[HSE06+D3(BJ)] W2Mo3S10 in Cm, sheet, 1 layer: calculated band gap = 2.23 eV [lab value: Mo0.6W0.4S2 (alloy, P63/mmc): optical gap 1.83 eV (film, 5.2 nm, A exciton peak in optical transmission)]
[r2SCAN meta-GGA] UCuPO in P4/nmm, (100) surface, 3.7 Å film: calculated band gap = 0.00 eV